{"formula": "SrThZn4Si4", "sg": "P4/mmm", "xc": "r²SCAN+rVV10", "crystallographic density Dx [g/cm^3]": 6.27, "ΔE vs. competing phases [meV per atom]": 55, "cohesive energy per atom [eV per atom]": 3.78, "DOS at the Fermi level [per eV per atom]": 0.35}
{"formula": "CuZnO2", "sg": "P42/mmc", "xc": "r²SCAN", "largest transfer integral within the frontier d-band manifold [eV]": 0.160, "variation in orbital energy among the frontier d orbitals [eV]": 0.00, "energy width of the frontier d-orbital band [eV]": 1.26, "electronic dimensionality from the connectivity of the dominant hopping integrals": 1}
{"formula": "Y2Mg7S10", "sg": "C2/m", "xc": "HSE06", "total magnetic moment per atom [Bohr magnetons per atom]": 0.0}
{"formula": "Zr3TiS6", "sg": "C2/m", "xc": "r²SCAN", "average volume per atom [Å³ per atom]": 20}
{"formula": "YbNiBeSi2", "sg": "I-4m2", "xc": "r²SCAN", "average volume per atom [Å³ per atom]": 14}
{"formula": "PbLa2Se4", "sg": "I-42d", "xc": "r²SCAN+rVV10", "shear modulus μ [GPa]": 29, "elastic modulus [GPa]": 76}
{"formula": "Cs2C7N10", "sg": "P1", "xc": "r²SCAN+rVV10, from the elastic constants", "polycrystalline longitudinal sound velocity [km/s]": 3.71, "S-wave velocity VS of the polycrystalline aggregate [km/s]": 2.04, "Debye temperature θD calculated from elastic constants [K]": 177}
{"formula": "CdVF6", "sg": "R-3", "xc": "r²SCAN+U", "enthalpy of formation [eV per atom]": -2.8}
{"formula": "ordered Ba0.5Sr0.5S", "sg": "R-3m", "case": "compare: mixture", "xc": "RPBE against the same mixture", "energy above the competing-phase mixture (RPBE) [meV per atom]": 12}
{"formula": "ScCr2O3Cl3", "sg": "P2_1/m", "xc": "r²SCAN+rVV10", "enthalpy of formation [eV per atom]": -2.5}
{"formula": "GdBrCl", "sg": "R3m", "xc": "r²SCAN+rVV10", "crystallographic density Dx [g/cm^3]": 5.42, "ΔE vs. competing phases [meV per atom]": 4, "cohesive energy per atom [eV per atom]": 4.56}
{"formula": "BiThTe", "sg": "I4/mmm", "xc": "PBE", "total magnetic moment per atom [Bohr magnetons per atom]": 0.0}
{"formula": "CuNi(SeO3)2", "sg": "P21/c", "xc": "r²SCAN+U", "crystallographic density Dx [g/cm^3]": 5.55, "ΔE vs. competing phases [meV per atom]": 18}
{"formula": "LuAuSi", "sg": "P6_3mc", "case": "spin polarisation off", "xc": "r²SCAN", "crystallographic density Dx [g/cm^3]": 11.55, "cohesive energy per atom [eV per atom]": 4.96, "DOS at the Fermi level [per eV per atom]": 0.17}
{"formula": "Na2RuO4", "sg": "P-62m", "xc": "r²SCAN", "total magnetic moment per atom [Bohr magnetons per atom]": 0.0}
{"formula": "UIr2Ge2", "sg": "P4/nmm", "xc": "r²SCAN", "crystallographic density Dx [g/cm^3]": 14.21, "ΔE vs. competing phases [meV per atom]": -16, "cohesive energy per atom [eV per atom]": 6.14, "DOS at the Fermi level [per eV per atom]": 0.65}
{"formula": "Y3Mn2CoSi3", "sg": "P4/nmm", "xc": "r²SCAN", "enthalpy of formation [eV per atom]": -0.7}
{"formula": "CoScI4F", "sg": "P-42c", "xc": "r²SCAN+U", "crystallographic density Dx [g/cm^3]": 4.07, "ΔE vs. competing phases [meV per atom]": 32}
{"formula": "Ni2BeGe2", "sg": "Pnma", "xc": "r²SCAN", "average volume per atom [Å³ per atom]": 12}
{"formula": "CaLuO2Cl", "sg": "P2/m", "xc": "r²SCAN+U", "total magnetic moment per atom [Bohr magnetons per atom]": 0.0}
{"formula": "gallium niobate", "sg": "C2/m", "xc": "r²SCAN", "average volume per atom [Å³ per atom]": 12, "experiment": "GaNbO4 (C2): volume = 12.59 Å³/atom (diffraction)"}
{"formula": "Lu2NiPb2", "sg": "C2/m", "xc": "r²SCAN", "enthalpy of formation [eV per atom]": -0.4}
{"formula": "Pd3Bi", "sg": "Pmma", "xc": "r²SCAN", "average volume per atom [Å³ per atom]": 17}
{"formula": "C15 ThOs2", "xc": "r²SCAN", "incompressibility [GPa]": 223}
{"formula": "CoPa2O6", "sg": "Immm", "xc": "r²SCAN+U", "average volume per atom [Å³ per atom]": 12}
{"formula": "Si", "sg": "P43212", "xc": "r²SCAN", "enthalpy of formation [eV per atom]": 0.2}
{"formula": "Na2PtH4", "sg": "I4/mmm", "xc": "PBE", "crystallographic density Dx [g/cm^3]": 4.33, "ΔE vs. competing phases [meV per atom]": -32, "cohesive energy per atom [eV per atom]": 2.77}
{"formula": "Rb3CdInCl6", "sg": "R-3c", "xc": "r²SCAN+rVV10", "average volume per atom [Å³ per atom]": 30}
{"formula": "Sr2LaOsO6", "sg": "Pc", "xc": "r²SCAN", "enthalpy of formation [eV per atom]": -2.7}
{"formula": "Nb3Mn2FeB4", "sg": "Pmmn", "case": "transition: Néel", "xc": "PBE linear response, Monte Carlo", "linear-response Néel temperature TN [K]": 583}
{"formula": "delafossite copper gallium oxide", "xc": "r²SCAN", "crystallographic density Dx [g/cm^3]": 6.30, "ΔE vs. competing phases [meV per atom]": -12, "cohesive energy per atom [eV per atom]": 4.61, "experiment": "density = 6.034 g/cm³ (X-ray)"}
{"formula": "CsCaCeF6", "sg": "F-43m", "xc": "r²SCAN+U", "remark": "the magnetic order is undecided", "total magnetic moment per atom [Bohr magnetons per atom]": 0.1}